Computed values

[DFT-r2SCAN] rhombohedral Mg4Au3Al (R-3m, No. 166): calculated band gap = 0.00 eV
[B1WC] tetragonal CuAlBr4 (I-4, No. 82), at the lattice parameters of CuGaBr4: calculated band gap = 4.03 eV; vs expt.: unstrained CuAlBr4 (P-42c): optical gap = 4.39 eV (powder, diffuse reflectance onset)
[DFT-PBEsol] orthorhombic NbRu6Si5 (Cmmm, No. 65): calculated band gap = 0.00 eV
[DD-PBE0] tetragonal HoBi2O4I (P4/mmm, No. 123): calculated band gap = 2.34 eV